crystal & space group & case & theory & volume [Å³ per atom] & experiment \\
\hline
MgSnO$_{2}$ & P4mm & - & SevenNet-l3i5+D3(BJ) (machine-learned potential) & 16.6 & - \\
Pr$_{2}$Cr$_{21}$C$_{6}$ & Fm$\bar{3}$m & - & DFT-PBE & 11.1 & - \\
selenium & Pmma & - & DFT (LDA) & 21.5 & Se (P21/c): volume = 29.25 Å³/atom (150 K, diffraction) \\
Ni$_{2}$AgSn & Fm$\bar{3}$m & +2.4% isotropic strain within the (111) plane & DFT-PBEsol & 14.6 & - \\
fluorite-type nickel disilicide & - & - & vdW-DF2 & 14.6 & volume = 13.17 Å³/atom (diffraction) \\
CuZnO2 & P3m1 & at 12 GPa & DFT-PBEsol & 10.7 & - \\
ScAl$_{3}$O$_{6}$ & R3 & - & MACE-MPA-0+D3(BJ) (machine-learned potential) & 9.3 & - \\
Ta3Mn3Al2 & R3m & - & PET-OMat-S (machine-learned potential) & 14.6 & - \\
Au$_{3}$PdSn$_{4}$ & P2/m & uniaxially strained by +1% along [100] & DFT-PBE & 23.1 & - \\
MoAl$_{2}$ & I4$_{1}$/amd & pressurized to 4 GPa & SevenNet-l3i5 (machine-learned potential) & 14.9 & - \\
NiFe & R$\bar{3}$m & uniaxially strained by +2% along [11$\bar{2}$0] & MEAM (force field) & 11.5 & unstrained NiFe (P4/mmm): volume = 11.49 Å³/atom (diffraction) \\
bcc molybdenum & - & - & revPBE & 15.9 & volume = 15.59 Å³/atom (diffraction) \\
AgC$_{6}$ & P6/mmm & - & DFT-PBEsol & 13.4 & - \\
SiGe & P3m1 & +1.6% isotropic strain within the (0001) plane & GFN1-xTB (tight binding) & 23.6 & - \\
Ti$_{2}$CO$_{2}$ & I$\bar{4}$m2 & - & LDA+U & 12.1 & - \\
tin dioxide & P6$_{3}$mc & +3% isotropic strain within the (0001) plane & DFT (LDA) & 12.4 & unstrained SnO2 (P42/mnm): volume = 11.91 Å³/atom (diffraction) \\